Calculated properties

(001)-oriented B$_{2}$CaO$_{8}$Si$_{2}$ surface (#2), O-terminated, with O and O beneath, from the bulk band edges; r²SCAN; VBM depth below vacuum 7.82 eV
(110)-oriented CdCu$_{2}$S$_{3}$SiTe surface (#8), terminated by half a plane of Cd, with Te beneath, from the bulk band edges; HSE; VBM depth below vacuum 5.05 eV
(210)-oriented Cd$_{7}$Te$_{8}$Zn surface (#216), terminated by half a plane of Cd, with Te beneath, from the bulk band edges; HSE; VBM depth below vacuum 5.82 eV
(010)-oriented Cu$_{2}$HgSSiTe$_{3}$ surface (#8), CuTe-terminated, with HgSiTeS beneath, from the bulk band edges; HSE; VBM depth below vacuum 5.54 eV
(11-20)-oriented N$_{7}$Si$_{4}$SrY surface (#186), terminated by N (out of SiN$_{2}$), with SiN (out of SiN$_{2}$) and SrYSi$_{2}$N$_{3}$ beneath, from the bulk band edges; r²SCAN; VBM depth below vacuum 6.12 eV
(107)-oriented O$_{5}$Pr$_{2}$S$_{2}$Ti$_{2}$ surface (#139), S-terminated, with PrO, Ti, S, O, O, O, PrO and Ti beneath, from the bulk band edges; HSE (remark: 4f levels left out); VBM depth below vacuum 7.06 eV
(001)-oriented Al$_{2}$MgO$_{4}$ surface (#63), terminated by half a plane of O, with Al beneath, from the bulk band edges; HSE; VBM depth below vacuum 8.35 eV
Cs2ReO3Cl3 (Pnma), (001) surface, ending in CsOCl2 over Cs, from the bulk band edges; HSE; VBM depth below vacuum 6.74 eV
(001)-oriented P$_{2}$Se$_{6}$Sn$_{2}$ surface (#14), Se-terminated, with Sn beneath, from the bulk band edges; r2SCAN+rVV10; VBM depth below vacuum 5.51 eV
(110)-oriented Cd$_{2}$MgTe$_{4}$Zn surface (#82), CdZnTe$_{2}$-terminated, with Te beneath, from the bulk band edges; HSE; VBM depth below vacuum 5.96 eV
(100)-oriented MoO$_{4}$Sr$_{2}$ surface (#61), terminated by half a plane of O, with Sr$_{2}$MoO$_{2}$ beneath, from the bulk band edges; HSE; VBM depth below vacuum 3.64 eV
(001)-oriented Ca$_{3}$Fe$_{4}$O$_{24}$V$_{6}$ surface (#2), FeO$_{2}$-terminated, with V beneath, from the bulk band edges; HSE; VBM depth below vacuum 8.35 eV
PbCl2-type BaBrCl (Pnma), (100) surface, ending in Cl over Br, from the bulk band edges; r2SCAN+rVV10; VBM depth below vacuum 8.01 eV
(100)-oriented Ge$_{4}$S$_{6}$Si surface (#9), GeS-terminated, with S beneath, from the bulk band edges; r2SCAN+rVV10; VBM depth below vacuum 5.62 eV
Ba2CoGe2O7 (P-421m), (100) surface, ending in O over Ba, from the bulk band edges; r2SCAN+U; VBM depth below vacuum 5.57 eV
(11-20)-oriented LiNbO3-type GeO$_{3}$Zn surface (#161), O-terminated, with O and O beneath, from the bulk band edges; r²SCAN; VBM depth below vacuum 8.22 eV
CrWF6 (R-3), (01-12) surface, ending in F over 2 F, from the bulk band edges; r2SCAN+U; VBM depth below vacuum 6.47 eV
(10-11)-oriented trigonal F$_{6}$Li$_{2}$Zr surface, F-terminated, with F beneath, from the bulk band edges; HSE; VBM depth below vacuum 11.78 eV
(011)-oriented P$_{2}$S$_{6}$Sn$_{2}$ surface (#7), terminated by half a plane of Sn, with S beneath, from the bulk band edges; HSE; VBM depth below vacuum 5.75 eV
Ca2FeGaO5 (Pnma), (100) surface, ending in 2 O over O, from the bulk band edges; HSE; VBM depth below vacuum 6.18 eV
(001)-oriented CdMg$_{3}$Te$_{4}$ surface (#115), terminated by half a plane of Cd, with Te beneath, from the bulk band edges; r2SCAN+rVV10; VBM depth below vacuum 5.82 eV
(0001)-oriented Se$_{2}$Zr surface (#166), Se-terminated, with Zr beneath, from the bulk band edges; HSE; VBM depth below vacuum 6.12 eV [observed: Se2Zr (P-3m1): ionisation energy 6.12 eV (single crystal, (001) face, photoemission)]
GaIrS (Pmn21), (011) surface, ending in half a plane of S over Ga and Ir, from the bulk band edges; HSE; VBM depth below vacuum 6.01 eV
(201)-oriented Al$_{4}$O$_{15}$Sc$_{2}$Sr$_{6}$ surface (#5), terminated by O (out of SrAlO), with SrO, SrAl (out of SrAlO) and O beneath, from the bulk band edges; HSE; VBM depth below vacuum 7.07 eV